Calculated properties

- Co3Si in Pm-3m, antiferromagnetic order between adjacent (111) planes: PBEsol+SOC net magnetic moment 0.00 μB/atom
- HgS in I-4m2: PET-OMat-S (machine-learned potential) bulk modulus 47 GPa; vs expt.: HgS (P3221): bulk modulus = 19.4 GPa (powder, high-pressure X-ray diffraction to 20 GPa)
- BaCu2SnGe in I4mm, -1.2% biaxial strain in the (001) plane: mBEEF density of states within about 0.2 eV of the Fermi level 0.371 states/eV per atom
- Co2Cu5Ni5 in C2/m, on the lattice of Co2Pt5Ni5: HSE density of states within about 0.4 eV of the Fermi level 0.254 states/eV per atom, spin polarisation near the Fermi level -9.82 %, largest spin moment on one atom 2.371 μB
- Ni2Pt2Fe3Mn3 in P4mm: TM density of states within about 0.2 eV of the Fermi level 0.644 states/eV per atom, spin polarisation near the Fermi level -4.68 %, largest spin moment on one atom 3.595 μB
- Ti5Zn2 in C2/m: r²SCAN volume 16.1 Å³/atom
- TaWAl10 in P312: AM05 (remark: doubtful: it includes the strain energy of another functional's geometry) formation energy -0.17 eV/atom
- Cu3Ti in Pm-3m: LDA net magnetic moment 0.00 μB/atom
- ZnBa3Se4 in R-3c, uniaxially strained by +1.6% along [0001]: B1WC theoretical smallest direct gap 2.734 eV, median energy of the optical transitions 6.467 eV
- CrSnInCl6 in P3, applied [1-100]–[11-20] shear of +1.5%: rVV10 largest spin moment on one atom 2.705 μB, energy relative to the unstrained cell 0.217 meV/atom, shear stress 0.183 GPa
- MgSr2O2I2 in C2/m, (001) plane strained biaxially by -1%: HSE lattice constant a 12.01 Å, lattice constant b 4.103 Å, lattice constant c 8.349 Å, density 4.593 g/cm³, mean distance to the nearest neighbour 2.419 Å, shortest distance from Mg to its first shell of neighbours 1.891 Å
- ZrSPo in Pnma: r2SCAN+rVV10 volume 28.4 Å³/atom